| formula | symmetry | system | observed | theory | remark | result |
|---|---|---|---|---|---|---|
| Pd<sub>3</sub>C | P6<sub>3</sub>22 | - | - | DFT-PBEsol | doubtful: two programs disagree under PBEsol | refractive index at 589 nm 2.574; refractive index at 193 nm 1.540 |
| In<sub>4</sub>AuAg | Pmma | - | - | DFT-r2SCAN | - | volume 23.0 Å³/atom |
| Bi<sub>4</sub>CuAu<sub>4</sub> | I-42m | 4 GPa | - | DFT-HSE06 | - | volume 23.1 Å³/atom |
| TaInO<sub>4</sub> | C2 | - | - | DFT-HSE06 | - | computed band gap 4.92 eV |
| PbAs | C2/m | -4.5% [001] uniaxial strain | - | DFT-HSE06 | - | density of states within about 0.4 eV of the Fermi level 0.124 states/eV per atom |
| Sn<sub>2</sub>TiSc<sub>3</sub>N<sub>2</sub> | P3m1 | - | - | SevenNet-l3i5 (machine-learned potential) | without LO-TO splitting | highest zone-center phonon 399 cm-1 |
| In<sub>5</sub>As<sub>2</sub>P<sub>2</sub>Sb | P1 | P1 ordering, 44% unlike pairs | - | MS1 | doubtful: it includes the strain energy of another functional's geometry | formation energy -0.20 eV/atom |
| Cr3PtN | P-4m2 | - | - | PBEsol+SOC | - | computed band gap 0.00 eV |
| wolframite-type TaGaO<sub>4</sub> | P2/c | - | - | DFT-PBEsol | - | volume 10.6 Å³/atom |
| InGa4P2As3 | Imm2 | -2% uniaxial strain along [010] | - | DFT-PBEsol | - | volume 22.3 Å³/atom |
| MgCd<sub>3</sub>S<sub>2</sub>Te<sub>2</sub> | Pmm2 | - | - | MN15-L | doubtful | hole mass (harmonic mean over directions) 0.352 m_e |
| BiLuO<sub>4</sub> | I4<sub>1</sub>/a | - | - | DFT-HSE06 | - | lattice constant a 5.259 Å; lattice constant c 11.04 Å; density 9.742 g/cm³; mean distance to the nearest neighbour 2.053 Å |
| PtMn<sub>3</sub> | Pm-3m | FM configuration | PtMn3 (Pm-3m): ordered moment 3 μB (for Mn, give or take 0.3, at 77 K, by neutron diffraction, on a powder) | DFT-r2SCAN | - | density of states within about 0.2 eV of the Fermi level 0.748 states/eV per atom; mean Fermi velocity 3.300 10⁵ m/s; spin polarisation near the Fermi level -62.53 %; largest spin moment on one atom 3.940 μB |
| Ge<sub>2</sub>TiCl<sub>7</sub>F | Cm | - | - | DFT (LDA) | - | hole mass (harmonic mean over directions) 1.409 m_e |
| NbTiC | P3m1 | P3m1 ordering, 25% unlike pairs | - | DFT-r2SCAN | - | formation energy -0.67 eV/atom |
| AlLa<sub>2</sub>Si | Amm2 | -3% (010) biaxial strain | - | DFT-r2SCAN | - | density of states within about 0.2 eV of the Fermi level 0.654 states/eV per atom; energy relative to the unstrained cell 16.54 meV/atom; mean in-plane stress, positive in tension -3.313 GPa |